Calculated properties

According to rVV10, L12 Pt3Pb (Pm-3m) has a wavenumber of the lowest-lying optical phonon at the Brillouin zone centre (negative if imaginary) of 73.77 cm⁻¹.
According to PBEsol, MgHg6Se5Te2 (R3m) (biaxial ε∥ = -2.4%, (0001) plane) has a wavenumber of the lowest-lying optical phonon at the Brillouin zone centre (negative if imaginary) of 12.95 cm⁻¹.
According to HSE06, WAl2 (Cmcm) (6 GPa) has a wavenumber of the lowest-lying optical phonon at the Brillouin zone centre (negative if imaginary) of 134.7 cm⁻¹.
According to LDA, Lu3FeSb (Pm-3m) has a wavenumber of the lowest-lying optical phonon at the Brillouin zone centre (negative if imaginary) of 48.57 cm⁻¹.
At the PBEsol level, CuPdZnGa (F-43m) shows a wavenumber of the lowest-lying optical phonon at the Brillouin zone centre (negative if imaginary) of 122.4 cm⁻¹.
At the PET-MAD-S 1.6 (machine-learned potential) level, ordered Ba0.5Ca0.5S (R-3m) shows a wavenumber of the lowest-lying optical phonon at the Brillouin zone centre (negative if imaginary) of 108.3 cm⁻¹.
According to PBEsol, Mg3La (Pm-3m) has a wavenumber of the lowest-lying optical phonon at the Brillouin zone centre (negative if imaginary) of 126.2 cm⁻¹.
At the LDA level, CaMoS4 (I41/a) shows a wavenumber of the lowest-lying optical phonon at the Brillouin zone centre (negative if imaginary) of 22.34 cm⁻¹.
At the PBE0-1/3 level, In2O3 (Pbcn) shows a wavenumber of the lowest-lying optical phonon at the Brillouin zone centre (negative if imaginary) of 100.7 cm⁻¹.
According to PBEsol, Co4Ga3Ge (P4/mmm) (+1% strain along the [110] axis, no transverse cell relaxation) has a wavenumber of the lowest-lying optical phonon at the Brillouin zone centre (negative if imaginary) of 70.99 cm⁻¹.
According to HSEsol, ZrNbRe2 (P4/mmm) (+3.38% shear, axes [100] and [001]) has a wavenumber of the lowest-lying optical phonon at the Brillouin zone centre (negative if imaginary) of 129.8 cm⁻¹.
According to r2SCAN+D3(BJ), Ta2NbVS8 (Pmm2) has a wavenumber of the lowest-lying optical phonon at the Brillouin zone centre (negative if imaginary) of 24.31 cm⁻¹.
At the r2SCAN+rVV10 level, ZrV2S4Se2 (P-3m1) (biaxial ε∥ = -2.25%, (0001) plane) shows a wavenumber of the lowest-lying optical phonon at the Brillouin zone centre (negative if imaginary) of 27.59 cm⁻¹.
At the r2SCAN level, Ge4SSe2Te (Cmmm) shows a wavenumber of the lowest-lying optical phonon at the Brillouin zone centre (negative if imaginary) of -132.3 cm⁻¹.
According to PBEsol, Al3NP2 (P-4m2) (uniaxially strained by +1.5% along [001]) has a wavenumber of the lowest-lying optical phonon at the Brillouin zone centre (negative if imaginary) of 91.56 cm⁻¹, a κl,avg (300 K) of 26.53 W/mK, a lattice thermal conductivity κ⊥ (normal to c) at 300 K of 31.07 W/mK, a phonon thermal conductivity along the c-axis at 300 K of 17.44 W/mK and an average lattice thermal conductivity of the isotopically pure crystal at 300 K of 26.53 W/mK.
At the PBEsol level, RuNi2Cu (P-6m2) (biaxial ε∥ = -0.5%, (11-20) plane) shows a wavenumber of the lowest-lying optical phonon at the Brillouin zone centre (negative if imaginary) of 100.6 cm⁻¹.
According to PBEsol, Y2O2Te (I4/mmm) (5 GPa) has a wavenumber of the lowest-lying optical phonon at the Brillouin zone centre (negative if imaginary) of 91.74 cm⁻¹, a κl,avg (300 K) of 9.532 W/mK, a lattice thermal conductivity κ⊥ (normal to c) at 300 K of 11.65 W/mK and an average lattice thermal conductivity of the isotopically pure crystal at 300 K of 9.735 W/mK.
According to r2SCAN, SrMoO4 (I41/amd) has a wavenumber of the lowest-lying optical phonon at the Brillouin zone centre (negative if imaginary) of 61.50 cm⁻¹, a κl,avg (300 K) of 3.540 W/mK, a lattice thermal conductivity κ⊥ (normal to c) at 300 K of 3.111 W/mK, a phonon thermal conductivity along the c-axis at 300 K of 4.399 W/mK and an average lattice thermal conductivity of the isotopically pure crystal at 300 K of 3.558 W/mK. When SrMoO4 (I41/a) is measured, the thermal conductivity is 4.2 W/(m K) (in the basal plane, 300 K). When SrMoO4 (tetragonal, I41/a) is measured, the thermal conductivity is 4.2 W/(m K) (single crystal, along c, 300 K).
At the PBEsol level, SrAgZnGa (R3m) shows a wavenumber of the lowest-lying optical phonon at the Brillouin zone centre (negative if imaginary) of 51.77 cm⁻¹.
At the r2SCAN+D3(BJ)-ATM level, FrScO2 (P63/mmc) shows a wavenumber of the lowest-lying optical phonon at the Brillouin zone centre (negative if imaginary) of 35.82 cm⁻¹, an orientationally averaged electronic relative permittivity εr,∞ of 4.473, a static refractive index n(0) averaged over directions of 2.115 and a Δn (ne − no) of -0.132.
According to r2SCAN, mazorite (Ba3P2O8) (+4.5% shear, axes [1-100] and [11-20]) has a wavenumber of the lowest-lying optical phonon at the Brillouin zone centre (negative if imaginary) of 62.25 cm⁻¹, an orientationally averaged electronic relative permittivity εr,∞ of 3.110 and a static refractive index n(0) averaged over directions of 1.764. In the lab, unstrained Ba3P2O8 (R-3m) shows a refractive index of 1.514 (at 589 nm, least principal value).
At the PET-OMat-S (machine-learned potential) level, GaSb-I (biaxial ε∥ = -2%, (001) plane) shows a wavenumber of the lowest-lying optical phonon at the Brillouin zone centre (negative if imaginary) of 216.8 cm⁻¹, a κl,avg (300 K) of 24.06 W/mK, a lattice thermal conductivity κ⊥ (normal to c) at 300 K of 23.76 W/mK, a phonon thermal conductivity along the c-axis at 300 K of 24.66 W/mK and an average lattice thermal conductivity of the isotopically pure crystal at 300 K of 24.68 W/mK. In the lab, unstrained GaSb (cubic, F-43m) shows a thermal conductivity of 0.35 W/(cm K), or 35 W/(m K) (298 K). In the lab, unstrained GaSb (zincblende, F-43m) shows a thermal conductivity of 33 W/(m K) (298 K) and a thermal conductivity of 0.33 W/(cm K).
At the PET-OMAD-S (machine-learned potential) level, Pb3Zn2S5 (R-3m) shows a wavenumber of the lowest-lying optical phonon at the Brillouin zone centre (negative if imaginary) of 34.23 cm⁻¹.
At the r2SCAN level, LaAg2Al2 (I4/mmm) shows a wavenumber of the lowest-lying optical phonon at the Brillouin zone centre (negative if imaginary) of 62.72 cm⁻¹.
At the PET-OMat-S (machine-learned potential) level, Hf2ZrRh (P4/mmm) shows a wavenumber of the lowest-lying optical phonon at the Brillouin zone centre (negative if imaginary) of 79.57 cm⁻¹.
According to CHGNet 0.3.0 (machine-learned potential), CrB-type ScSi (Cmcm) has a wavenumber of the lowest-lying optical phonon at the Brillouin zone centre (negative if imaginary) of 79.51 cm⁻¹.
At the PBEsol level, paramontroseite VO2 (Pnma) (+5.4% shear strain between [001] and [100]) shows a wavenumber of the lowest-lying optical phonon at the Brillouin zone centre (negative if imaginary) of 60.84 cm⁻¹.
According to HSE06, Ga3AlPAs3 (Amm2) (biaxial ε∥ = +0.75%, (001) plane) has a wavenumber of the lowest-lying optical phonon at the Brillouin zone centre (negative if imaginary) of 66.80 cm⁻¹.
According to PBEsol, cubic CdS (F-43m) (uniaxially strained by +1% along [001]) has a wavenumber of the lowest-lying optical phonon at the Brillouin zone centre (negative if imaginary) of 231.0 cm⁻¹, a κl,avg (300 K) of 15.77 W/mK, a lattice thermal conductivity κ⊥ (normal to c) at 300 K of 15.65 W/mK, a phonon thermal conductivity along the c-axis at 300 K of 16.00 W/mK and an average lattice thermal conductivity of the isotopically pure crystal at 300 K of 16.62 W/mK. Experimentally, unstrained CdS (P63mc) has a thermal conductivity of 0.2 W/(cm K) (300 K). Experimentally, unstrained CdS (greenockite, P63mc) has a thermal conductivity of 14 W/(m K) (in the basal plane). Experimentally, unstrained CdS (phase not stated) has a thermal conductivity of 0.2 W/(cm K), or 20 W/(m K) (along c, 300 K, lattice part).
According to rev-vdW-DF2, COSe (R3m) (constrained to the COS lattice) has a wavenumber of the lowest-lying optical phonon at the Brillouin zone centre (negative if imaginary) of 103.0 cm⁻¹.
At the MACE-MPA-0 (machine-learned potential) level, Ga3AlAs3Sb (Amm2) shows a wavenumber of the lowest-lying optical phonon at the Brillouin zone centre (negative if imaginary) of 51.42 cm⁻¹.
At the r2SCAN level, Mo2In3Sb (Fmm2) shows a wavenumber of the lowest-lying optical phonon at the Brillouin zone centre (negative if imaginary) of 86.06 cm⁻¹.